DFT results

r²SCAN run on TaMnGe in P-62m finished: ρ = 11.40 g/cm³, energy relative to competing phases = -35 meV/atom, atomization energy per atom = 5.36 eV atom⁻¹, N(EF) = 0.40 per eV per atom
the study of adsorption in HSE06 (starting from r²SCAN's structures) run on NiV2O6 in P-1, (010) surface finished: energy of adsorption of CO from the Heyd–Scuseria–Ernzerhof (HSE06) functional = -0.02 eV
r²SCAN run on Hf₃Ni₄Si₄ (100) surface in Immm, without spin polarization finished: specific surface energy = 2.2 J/m2
optB86b-vdW run on Nb₃Au₂ in I4/mmm finished: volume per atom = 18 Å3/atom [observed: volume = 17.34 Å³/atom (diffraction)]